First-principles data

When SrBi2O4 [C2/m] ((100)-plane biaxial strain: -2%) is calculated with r²SCAN+D3(BJ), the volume is 17.4 Å³ per atom.
When C15 ZrCo2 [Fd-3m] is calculated with LDA, the volume is 12.8 Å³ per atom. As measured, ZrCo2 (Fd-3m) has a volume of 13.89 Å³/atom (diffraction).
When MoRuIrO6 [P-3m1] (pressure: 6 GPa) is calculated with MACE-MPA-0 (machine-learned potential), the volume is 10.0 Å³ per atom.
We ran SevenNet-l3i5 (machine-learned potential) on MgRh2CoC [P4/mmm] and found that its volume is 12.7 Å³ per atom.